According to r2SCAN+D3, CrF3 (space group R-3c) (remark: D3 may have made this false) has a mean atomic volume of 11.7 Å³ per atom.
At the MACE-MPA-0 (a learned potential that was trained on PBE), at its own relaxed structure and not DFT's level, orthorhombic calcium chloride (space group Pnnm, no. 58) (remark: in space group P4_2/mnm) shows a heat of formation of -2.40 eV per atom. Experimentally, CaCl2 (Pnnm) has a formation enthalpy of -795.7 kJ/mol (298 K, experimental value from the JANAF tables).
According to revTPSS, A15 Zr3Au (space group Pm-3n) has a mean atomic volume of 20.4 Å³ per atom. Experimentally, it has a volume of 20.64 Å³/atom (diffraction).
According to HISS, Gd4GaSbS9 (space group Aea2) (on the r2SCAN structure) has a calculated direct band gap of 3.58 eV. When it is measured, the band gap is 2.41 eV (orthorhombic).
At the optB86b-vdW level, vanadium(III) oxide chloride (VOCl) (space group Pmmn, no. 59) shows a mean atomic volume of 16.1 Å³ per atom. In experiments on VOCl (Pmmn), the volume is 16.44 Å³/atom (diffraction).
At the AM05 level, calcite-type cobalt(II) carbonate shows a mean atomic volume of 9.0 Å³ per atom. Measurements on it find a volume of 9.37 Å³/atom (diffraction).
At the rev-vdW-DF2 level, L12 FeNi3 (space group Pm-3m, no. 221) shows a lattice parameter a of 3.519 angstrom. In the lab, FeNi3 (Pm-3m) shows a = 3.545 Å (295 K).
At the PBE+D3 level, spinel MnCr2S4 (space group Fd-3m) (remark: D3 may have made this false) shows a calculated band-gap energy of 0.22 eV.
At the r2SCAN level, bunsenite (nickel(II) oxide) (remark: without LO-TO splitting) shows a top zone-centre optical mode of 385 1/cm. Experimentally, NiO (Fm-3m) has a highest zone-centre phonon of 399 cm⁻¹ (at room temperature, by infrared reflectivity, on a single crystal).
At the SCAN level, chalcopyrite AgAlS2 (space group I-42d) shows a heat of formation of -0.92 eV per atom.
At the r2SCAN+rVV10 level, tricobalt tetroxide (Co3O4) (space group Fd-3m, no. 227) shows a local spin moment on Co of 2.33 Bohr magnetons. Measurements on it find an ordered moment of 3.4 μB (spinel, for Co, neutron diffraction).
According to HSE06+D3, KY(TeO3)2 (space group Pnma, no. 62) has a mean atomic volume of 16.6 Å³ per atom. In experiments on KY(TeO3)2 (Pnma), the volume is 17.39 Å³/atom (298 K, diffraction).
According to PBE, AlB2-type ZrB2 (space group P6/mmm) has a stiffness matrix element C33 of 431 GPa, a stiffness matrix element C44 of 250 GPa and a stiffness matrix element C66 of 252 GPa. In experiments on it, the C33 is 436 GPa (single crystal, 300 K, rectangular parallelepiped resonance), the C44 is 247.5 GPa (single crystal, 300 K) and the C66 is 255.4 GPa (single crystal, 300 K, rectangular parallelepiped resonance).
At the PBE0 level, Ru3Sn7 (space group Im-3m) shows a mean atomic volume of 20.4 Å³ per atom. In the lab, it shows a volume of 20.46 Å³/atom (293 K, diffraction).
At the r2SCAN+rVV10 level, Ba2Cu3O4Cl2 (space group I4/mmm, no. 139) shows a magnetization M of 0.09 μ_B/atom.
At the revTPSS level, hexagonal pentatitanium trisilicide shows a lattice parameter a of 7.418 angstrom and a lattice constant c of 5.077 angstrom. As measured, it has a = 7.465 Å (hexagonal).
At the PBEsol level, hcp Tm (space group P63/mmc) (remark: 4f moments left out) shows a magnetization M of 0.00 μ_B/atom. Measurements on Tm (P63/mmc) find a saturation moment per atom of 7.14 μB (low-temperature saturation magnetization).
At the r2SCAN+D3 level, szomolnokite (FeSO4·H2O) (space group C2/c, no. 15) (remark: D3 may have made this false) shows a mean atomic volume of 9.9 Å³ per atom. Measurements on it find a volume of 10.12 Å³/atom (298 K, diffraction).
According to HSE06 with spin-orbit coupling, Li2PbGeS4 (space group I-42m, no. 121) (structure from r2SCAN relaxation) has a calculated band-gap energy of 2.14 eV. In experiments on Li2PbGeS4 (I-42m), the band gap is 2.41 eV.
At the vdW-DF3-opt2 level, L12 trinickel aluminide shows a lattice parameter a of 3.541 angstrom. When it is measured, a = 3.57 Å (property table).
According to vdW-DF3-opt2, CeRhAs (space group Pnma, no. 62) has a heat of formation of -1.12 eV per atom.
At the revPBE level, rock-salt lithium bromide (space group Fm-3m, no. 225) shows a maximum phonon frequency at Γ with the non-analytical term correction of 310 1/cm and a νLO(Γ) of 310 1/cm. Experiment gives it a zone-centre LO phonon of 325 cm⁻¹ (NaCl type, infrared reflectivity oscillator fit).
At the rVV10 level, orthorhombic lanthanum rhodate shows a mean atomic volume of 13.1 Å³ per atom. Experimentally, it has a volume of 12.43 Å³/atom (294 K, diffraction).
According to vdW-DF-cx, zinc-blende mercuric selenide (space group F-43m, no. 216) has a mean atomic volume of 29.3 Å³ per atom. In the lab, HgSe (F-43m) shows a volume of 28.15 Å³/atom (diffraction).